LAK gives MgZn2O3 in Cm, No. 8 (+2% uniaxial strain parallel to [010]) a harmonic average of the effective mass of holes over crystal directions of 0.867 m₀.
PBE predicts that CoCuAl2 in P4/mmm, No. 123 (under 5 GPa) has a unit cell dimension a of 2.858 Å, a unit cell dimension c of 5.921 Å, a crystal density of 6.057 g/cm³, a nearest-neighbor distance averaged over all atoms of 2.479 Å, a shortest Al–neighbor distance in the first coordination shell of 2.452 Å and a first-shell Al bond distance (max.) of 3.144 Å.
r²SCAN predicts that SnTiO3 in Amm2, No. 38 (under 2.5 GPa) has a harmonic average of the effective mass of holes over crystal directions of 0.463 m₀.
MEAM (force field) gives Fe3Co2 in I4/mmm, No. 139 (+1.5% isotropic strain within the (001) plane) an energy difference ΔE with respect to the unstrained lattice of 3.021 meV/atom and an average of the two in-plane principal stresses (tension taken as positive) of 2.804 GPa.
PBEsol predicts that a freestanding sheet of CrMoO6 has a calculated minimum direct band gap of 1.451 eV.
PBEsol gives Tl2LiSbI6 in Fm-3m an E_form of -0.70 eV/atom.
rigid-ion Morse (force field) predicts that Co2CrFe3O8 in R-3m, No. 166 (+0.75% isotropic strain within the (0001) plane) has an energy difference ΔE with respect to the unstrained lattice of 1.172 meV/atom and an average of the two in-plane principal stresses (tension taken as positive) of 2.396 GPa.
PET-OMat-S+D3(BJ) (machine-learned potential) gives AsSbSe3 in Pnma an E_form of -0.18 eV/atom.
r²SCAN gives Y2Sc2AlInN6 in P2/m (-4.5% biaxial strain in the (001) plane) (remark: doubtful) a harmonic average of the effective mass of holes over crystal directions of 0.469 m₀.
r²SCAN gives CaMg2Bi2 in P-3m1, No. 164 a lowest zone-center optical phonon frequency (negative if imaginary) of 58.64 cm⁻¹.
optB86b-vdW predicts that a freestanding sheet of BaSnSe2Te has a DOS near EF (about ±0.2 eV) of 1.274 states/eV per atom.
When NiCu2Zn (P4/mmm) is measured, the volume is 12.01 Å³/atom (diffraction). LDA predicts that NiCu2Zn in P4/mmm has a cell volume per atom of 11.0 Å3/atom.
SevenNet-0 (machine-learned potential) predicts that PbSiGe2 in P3m1, No. 156 (-0.75% uniaxial strain parallel to [0001]) has a cell volume per atom of 27.6 Å3/atom.
MACE-MPA-0 (machine-learned potential) gives VMoTe2 in P-3m1, No. 164 a c44 of 65.31 GPa, a νH of 0.306, a longitudinal sound speed in the polycrystalline material of 4.068 km s⁻¹, a shear sound speed (polycrystalline) of 2.151 km s⁻¹ and a Debye temperature from elastic wave velocities of 257.0 K.
EAM (force field) gives TaMo in Cmmm, No. 65 (+2.25% biaxial strain in (100), no Poisson relaxation) a lowest zone-center optical phonon frequency (negative if imaginary) of 109.6 cm⁻¹.
PBE gives ZrWNi in Imma (spins ferromagnetic) a magnetic moment per atom of 0.08 μ_B/atom.
PBEsol gives BaPbSn2O6 in Pmm2 a unit cell dimension a of 4.121 Å, a length of lattice vector b of 8.219 Å, a unit cell dimension c of 4.122 Å, a crystal density of 8.063 g/cm³ and a nearest-neighbor distance averaged over all atoms of 2.181 Å.
In experiments on SiC (P3m1), the volume is 10.35 Å³/atom (diffraction). PET-OMat-S (machine-learned potential) gives 14H-SiC in P3m1, No. 156 a cell volume per atom of 10.5 Å3/atom.
Measurements on unstrained TiO2 (rutile, P42/mnm) find an electronic permittivity of 7, a refractive index of 2.616 (at 589 nm, lower of two principal indices) and a size of the birefringence of 0.287 (mean value). PBEsol predicts that rutile TiO2 in P42/mnm (+1% biaxial strain in the (001) plane, other dimensions held) has a mean high-frequency relative permittivity of 7.863, an orientationally averaged refractive index in the long-wavelength limit of 2.804 and a birefringence (ne − no) of 0.287.
PET-OMat-S (machine-learned potential) predicts that Hf3ScTi4Si8 in Pm, No. 6 (remark: without LO-TO splitting) has a highest phonon wavenumber at q = 0 (without LO–TO splitting) of 414 cm⁻¹.
PBE predicts that vacancy-ordered double perovskite Rb2SnBr6 in Fm-3m has a cell volume per atom of 37.3 Å3/atom.
HSEsol gives cubic PbZrO3 in Pm-3m, No. 221 a calculated bandgap energy of 3.40 eV.
PBE predicts that a freestanding sheet of SnBiSbTe4 (under an in-plane biaxial strain of +2%) has an ionization energy of 5.06 eV.
MS2 gives BaSrOTe in P4/mmm, No. 123 an average electron effective mass of 0.33 m₀.
MACE-MPA-0 (machine-learned potential) predicts that GaAlN2 in Cm has a cell volume per atom of 11.2 Å3/atom.
PBE gives Ni5In2As in Pbam, No. 55 a largest local magnetic moment (spin contribution) of 0.000 μB.
PBE+D3(BJ) gives HfPtS4 in P2/m, No. 10 a calculated bandgap energy of 0.68 eV.
PBE+D3(BJ) gives ScAl2N3 in P-3m1, No. 164 a calculated minimum direct band gap of 2.503 eV.
PBE+U gives YSe2VO8 in Aem2 a largest local magnetic moment (spin contribution) of 0.000 μB.
r²SCAN gives Sr2HfPbO6 in P4/mmm, No. 123 (remark: doubtful) a harmonic average of the effective mass of holes over crystal directions of 0.555 m₀.
PBE gives GaSc4Al2N7 in I4mm, No. 107 (+2.25% isotropic strain within the (110) plane) a harmonic average of the effective mass of holes over crystal directions of 0.365 m₀, an energy difference ΔE with respect to the unstrained lattice of 12.17 meV/atom and an average of the two in-plane principal stresses (tension taken as positive) of 7.931 GPa.
PBEsol gives InAlN2 in Cm an average electron effective mass of 0.16 m₀.